Computed values

compound	space group	case	functional	remark	result	lab value
tetragonal ZrNi6Al	P4/mmm, no. 123	4 GPa	MACE-MPA-0 (machine-learned potential)	-	V/N 12.0 Å³ per atom	-
trigonal Sr3Ti2ZrO9	P-3m1, no. 164	-	r²SCAN	-	lowest Γ-point phonon frequency excluding acoustic modes (imaginary reported as negative) 43.97 cm^-1; average electronic part of the relative permittivity 5.059; static refractive index n(0) averaged over directions 2.249; birefringence (ne − no) -0.003	-
monoclinic ordered BaZn1.5Cd0.5O3	C2, no. 5	-	r2SCAN+D3(BJ)-ATM	-	average electronic part of the relative permittivity 4.477; static refractive index n(0) averaged over directions 2.116	-
K2MnCl5Br	I4mm	-	r²SCAN	-	V/N 26.2 Å³ per atom	-
trigonal Ba3S2Te	P-3m1, no. 164	constrained to the Pb3S2Te lattice	HSE06	-	computed bandgap energy 1.62 eV	-
ZrIn2Al	I-4m2	-	LDA	-	density of states N(E) averaged over approximately EF ± 0.2 eV 0.351 states/eV per atom; average electron speed at the Fermi level 6.141 10⁵ m/s	-
orthorhombic Hf6Mo2WPd3	Cmmm, no. 65	-	r²SCAN	-	average nearest-neighbor distance around W (CN = 8) 2.838 Å	-
Ba6S5Te	C2/m	-	RS-DDH+SOC	-	computed bandgap energy 3.19 eV	-
tetragonal Mg2Sc2Co	I4/mmm, no. 139	-	PBEsol	-	net magnetization 0.12 μB per atom	-
tetragonal Mg2Y2AgAu3	I4mm, no. 107	-	HSE12s	-	V/N 20.9 Å³ per atom	-
rhombohedral PSeBr	R3m, no. 160	-	r2SCAN+D3(BJ)	without LO-TO splitting	maximum zone-center phonon frequency (no LO-TO splitting) 371 cm^-1	-
hexagonal PtCo2Cu3	P-6m2, no. 187	-	PBEsol	-	density of states N(E) averaged over approximately EF ± 0.2 eV 0.867 states/eV per atom; spin polarization near the Fermi level -60.80 %; G_VRH 78.55 GPa; Young's modulus E in the Hill approximation 208.8 GPa; c11 363.4 GPa; c12 174.5 GPa	-
hexagonal Zr2ZnAl3	P63/mmc, no. 194	-	LDA	-	formation energy -0.53 eV atom⁻¹	-
cubic AlHfPtPd	F-43m, no. 216	-	RPA@r2SCAN	-	formation energy -0.96 eV atom⁻¹	-
orthorhombic ordered RbTa0.5Nb0.5O3	Imm2, no. 44	-	LDA	-	computed bandgap energy 2.26 eV	-
tetragonal RhPd3	I4/mmm, no. 139	-	r2SCAN+rVV10	doubtful	V/N 14.5 Å³ per atom	-
trigonal ordered Mg0.5Cd0.5S	P3m1, no. 156	under uniaxial strain of -2% in the [1-100] direction	BEEF-vdW	-	computed smallest direct gap 1.947 eV	-
cubic NbCoSn	F-43m, no. 216	-	PBEsol+DMFT	-	maximum long-time d-shell magnetic moment in the paramagnetic phase 0.041 μ_B; maximum short-time (τ = 0) d-shell moment 1.750 μ_B	-
trigonal BS	P-3m1, no. 164	constrained to the BSe lattice	LDA	-	lowest Γ-point phonon frequency excluding acoustic modes (imaginary reported as negative) 198.8 cm^-1	-
orthorhombic CN	Pnnm, no. 58	-	r2SCAN+D3(BJ)	-	average electronic part of the relative permittivity 5.041; static refractive index n(0) averaged over directions 2.245	CN (Pbca): refractive index = 1.462 (film, at 670 nm, 100 K, two-laser interferometry)
SnPbGe10	Cm	-	SOGGA	-	V/N 24.8 Å³ per atom	-
tetragonal ordered MgS0.6Se0.4	I-4m2, no. 119	-	LDA	-	lowest Γ-point phonon frequency excluding acoustic modes (imaginary reported as negative) 57.69 cm^-1	-
tetragonal KAcPb2Se4	I4/mmm, no. 139	-	r2SCAN+SOC	-	V/N 31.2 Å³ per atom	-
trigonal CrTi2SiC4	P3m1, no. 156	-	PET-OMat-S (machine-learned potential)	-	V/N 11.9 Å³ per atom	-
CsCl-type KH	Pm-3m, no. 221	-	PBE0	without LO-TO splitting	maximum zone-center phonon frequency (no LO-TO splitting) 396 cm^-1	-
monoclinic NbVB8	C2/m, no. 12	-	CHGNet 0.3.0 (machine-learned potential)	-	lowest Γ-point phonon frequency excluding acoustic modes (imaginary reported as negative) 134.6 cm^-1	-
monoclinic RbBe2F5	C2, no. 5	-	HSE06+BSE	-	binding energy of the lowest zero-momentum exciton 1.952 eV; lowest optically allowed excitonic transition energy 7.664 eV; BSE refractive index at 589 nm 1.425	RbBe2F5 (phase not stated): refractive index = 1.332 (mean index)
hexagonal Sr2PdAl2Ga	P-6m2, no. 187	-	MACE-MPA-0 (machine-learned potential)	-	formation energy -0.48 eV atom⁻¹	-
monoclinic Ac2YTl3Te6	C2/m, no. 12	(010) in-plane biaxial strain of +2%	RS-DDH	-	computed smallest direct gap 2.204 eV	-
In6NbSbTe4	C2/m	-	r²SCAN	-	bulk elastic modulus 34 GPa	-
tetragonal NaCuZnSnSe4	I-4, no. 82	-	PBEsol	-	c33 59.81 GPa; c44 16.23 GPa; νH 0.375; longitudinal sound speed in the polycrystalline material 3.693 km/s; polycrystalline transverse sound velocity 1.653 km/s; elastic-constant Debye temperature TD 189.3 K	-
tetragonal VGe2W3	P4/mmm, no. 123	-	r²SCAN	-	V/N 14.9 Å³ per atom	-